With PBEsol, we obtain for the (001) surface of YN (yttrium mononitride) (Fm-3m) (14.5 Å thin film) a conduction band minimum below the vacuum level of 3.20 eV.
With TPSS, we obtain for the (100) surface of RbO (Immm) (4.2 Å thin film) a conduction band minimum below the vacuum level of 0.81 eV.
With PBE, we obtain for the (11-20) surface of ordered Mg0.5Zn0.5O (P3m1) (6.5 Å thin film) a conduction band minimum below the vacuum level of 3.50 eV.
In the lab, HfO2 (phase not stated) shows an electron affinity of 2.5 eV. With HSE06@PBE, we obtain for the (100) surface of o-hafnia (Pca2_1) (5.2 Å thin film) a conduction band minimum below the vacuum level of 2.68 eV.
In the lab, GaSe (phase not stated) shows an electron affinity of 3.35 eV. Calculations on a two-dimensional crystal of 4H-gallium(II) selenide (layer count 2) with LDA yield a conduction band minimum below the vacuum level of 4.39 eV.
With HSE06, we obtain for the (11-20) surface of ordered Ga0.5Al0.5P0.5Sb0.5 (P3m1) (4.1 Å thin film) a conduction band minimum below the vacuum level of 3.62 eV.
With LDA, we obtain for the (100) surface of ordered Sc0.75Al0.25N (I4/mmm) (11.0 Å thin film) a conduction band minimum below the vacuum level of 3.67 eV.
With HSE06@PBE, we obtain for the (100) surface of tetragonal germania (8.8 Å thin film) a conduction band minimum below the vacuum level of 6.00 eV.
Calculations on a neutral Se vacancy (next to 3 Bi and 3 Sb) in a sheet of BiSbSe3 (35-atom cell) with HSEsol (remark: doubtful) yield a conduction band minimum below the vacuum level of 4.70 eV.
Calculations on the (110) surface of rock-salt RbH (Fm-3m) (8.4 Å film) with TPSS yield a conduction band minimum below the vacuum level of 0.75 eV.
With RPBE+D3, we obtain for a sheet of As2Se3 a conduction band minimum below the vacuum level of 3.66 eV.
In experiments on Y2O3 (Ia-3), the electron affinity is 1.84 eV. With PBEsol, we obtain for the (0001) surface of A-type yttria (P-3m1) (11.8 Å thin film) a conduction band minimum below the vacuum level of 2.21 eV.
Calculations on the (11-20) surface of HfSiC2 (P3m1) (8.3 Å thin film) with PBE yield a conduction band minimum below the vacuum level of 2.90 eV.
In the lab, In2O3 (Ia-3) shows an electron affinity of 4.45 eV. With PBEsol, we obtain for the (100) surface of In2O3 (Pbcn) (4.0 Å film) a conduction band minimum below the vacuum level of 5.12 eV.
In the lab, the (110) surface of GaP (F-43m) shows an electron affinity of 3.74 eV ((110) face, photoemission ionisation energy less the band gap). Calculations on the (110) surface of cubic gallium(III) phosphide (11.7 Å thin film) with r²SCAN yield a conduction band minimum below the vacuum level of 4.15 eV.
Calculations on a sheet of TiS3 (P21/m) (2 layers) with revPBE yield a conduction band minimum below the vacuum level of 5.06 eV.
Calculations on the (001) surface of scheelite-type PbWO4 (I41/a) (12.3 Å film) with PBE yield a conduction band minimum below the vacuum level of 3.97 eV.
Calculations on the (11-20) surface of Cs2PdC2 (P-3m1) (5.8 Å film) with HSE06 yield a conduction band minimum below the vacuum level of 0.79 eV.
Calculations on the (11-20) surface of ordered Cd0.4Hg0.4Zn0.2Te (R3m) (4.6 Å thin film) with PBE yield a conduction band minimum below the vacuum level of 3.64 eV.
With vdW-DF-C09, we obtain for the (110) surface of RbAu (rubidium auride) (Pm-3m) (8.9 Å thin film) a conduction band minimum below the vacuum level of 2.65 eV.
With HSE06@PBE, we obtain for the (11-20) surface of GaAlSb2 (R3m) (8.8 Å film) a conduction band minimum below the vacuum level of 3.72 eV.
Calculations on the (10-10) surface of Mg2ZnO3 (P-3m1) (7.8 Å thin film) with PBE yield a conduction band minimum below the vacuum level of 4.09 eV.
With PBEsol, we obtain for the (11-20) surface of CdHgSeTe (R3m) (6.7 Å film) a conduction band minimum below the vacuum level of 4.35 eV.
Measurements on BN (cubic, F-43m) find an electron affinity of -0.3 eV. With PBE0@PBE, we obtain for a two-dimensional crystal of BN (boron nitride) (P-6m2) (layer count 5) a conduction band minimum below the vacuum level of 0.52 eV.
With PBEsol+D3, we obtain for a two-dimensional crystal of SiH (P-3m1) (1L) a conduction band minimum below the vacuum level of 2.92 eV.
Calculations on a sheet of Bi5SbTe3Se6 with r²SCAN (remark: doubtful) yield a conduction band minimum below the vacuum level of 4.67 eV.
With HSE06@PBE, we obtain for a two-dimensional crystal of ordered MoTe1.5S0.5 (Cm) (1L) (remark: doubtful) a conduction band minimum below the vacuum level of 3.78 eV.
Calculations on a two-dimensional crystal of BiSbSe2Te with r²SCAN yield a conduction band minimum below the vacuum level of 4.58 eV.
In experiments on SiO2 (amorphous), the electron affinity is 0.9 eV (298 K). With PBE+D3, we obtain for the (110) surface of rutile-type silicon dioxide (15.0 Å thin film) a conduction band minimum below the vacuum level of 4.15 eV.
Calculations on a two-dimensional crystal of ordered SiAs0.5P0.5 (Cm) (layer count 2) with PBE+D4 (remark: doubtful) yield a conduction band minimum below the vacuum level of 4.14 eV.
Calculations on a two-dimensional crystal of Hf4TiSnS12 (P-1) (1L) with HSE06 yield a conduction band minimum below the vacuum level of 5.55 eV.
With revTPSS, we obtain for a two-dimensional crystal of ordered W0.5Mo0.5S2 (Pm) (layer count 2) (remark: doubtful) a conduction band minimum below the vacuum level of 4.15 eV.